First-principles data

HfO6SnSr2 [Fm-3m, #225]
functional: HSE06@PBE
computed smallest direct gap: 5.484 eV

rock-salt PbTe [Fm-3m, #225], pressurized to 1.5 GPa
functional: HSE06@PBE
computed smallest direct gap: 0.911 eV
observed: PbTe (rocksalt, Fm-3m) at ambient pressure: smallest direct gap 0.32 eV (300 K)

Sc3InN4 [C2/m]
functional: HSE06 hybrid DFT
computed smallest direct gap: 2.448 eV

Cl3CsTl [Fm-3m, #225], uniaxially strained by +1% along [110]
functional: rSCAN
computed smallest direct gap: 1.808 eV

periclase (MgO), +1.5% strain along [110], no Poisson relaxation
functional: PW91
computed smallest direct gap: 4.336 eV
observed: unstrained MgO (Fm-3m): band gap 7.67 eV (ground-state structure, not zinc-blende; at Γ)

CuZn2InSe4 [I-42m], at 0.5 GPa
functional: HSE06 hybrid DFT
computed smallest direct gap: 1.322 eV

ordered Sc0.75Al0.25N [C2/m, #12]
functional: HSE06 hybrid DFT
computed smallest direct gap: 2.451 eV

CdSiP2 [I-42d], on the lattice of CdSiAs2
functional: DFT (PBE)
computed smallest direct gap: 0.824 eV
observed: unstrained CdSiP2 (chalcopyrite, I-42d): smallest direct gap 2.65 eV (293 K, thermoreflectance)

CuInO2 [Pna21, #33]
functional: PBE+U
computed smallest direct gap: 0.507 eV

CaSc2Si2O8 [P-3c1], -2.4% biaxial strain in the (0001) plane
functional: HSE06 hybrid DFT
computed smallest direct gap: 6.364 eV

ordered ZnSe0.5Te0.5 [P3m1, #156], pressurized to 8 GPa
functional: GLLB-SC
computed smallest direct gap: 1.371 eV
observed: ZnSe0.5Te0.5 (alloy, F-43m) at ambient pressure: band gap 2.12 eV

Ge2Sb2S5 [Cm]
functional: HSE06@PBE
computed smallest direct gap: 0.639 eV

ordered Ba0.5Sr0.5O [R-3m, #166]
functional: WC
computed smallest direct gap: 2.594 eV

ordered Ga0.75Al0.25P [Amm2, #38], pressurized to 6 GPa
functional: DFT (PBEsol)
computed smallest direct gap: 1.369 eV

ordered Mg0.5Zn0.5Te [P3m1, #156], +4.5% equibiaxial strain in (11-20), other strain components zero
functional: revPBE
computed smallest direct gap: 1.118 eV

rock-salt SrS [Fm-3m]
functional: HSE06 hybrid DFT
computed smallest direct gap: 4.500 eV
observed: smallest direct gap 4.83 eV (NaCl type, single crystal, 2 K, direct gap at X point)

GaAl2N3 [P3m1]
functional: GW (G0W0 from PBE)
computed smallest direct gap: 4.213 eV
observed: GaAl2N3 (alloy, P63mc): band gap 4.87 eV (film, optical transmittance and reflectance)

O6Ti2Zr [C2, #5], -1.5% isotropic strain within the (100) plane
functional: DFT (PBEsol)
computed smallest direct gap: 3.878 eV

O8Sn3V2, two-dimensional crystal, biaxial strain ε_∥ = +2.4%
functional: DFT (PBEsol)
computed smallest direct gap: 2.166 eV

CaCdS8Zn6 [P-42m, #111]
functional: revPBE
computed smallest direct gap: 1.981 eV

Au2O3Sc2Se3 [C2, #5], uniaxially strained by -1% along [100]
functional: DFT (PBEsol)
remark: doubtful: the gap is so narrow that the bands may be crossed or inverted
computed smallest direct gap: 0.479 eV

GeMg2O6Si [R3, #146]
functional: HSE06 hybrid DFT
computed smallest direct gap: 6.332 eV

Al2CS [P3m1, #156], -2.4% equibiaxial strain in (11-20), other strain components zero
functional: HSE06 hybrid DFT
computed smallest direct gap: 3.370 eV

O6SnSrTi2 [P4/mmm, #123], lattice parameters set to SrSnZr2O6 values
functional: vdW-DF-C09
computed smallest direct gap: 1.673 eV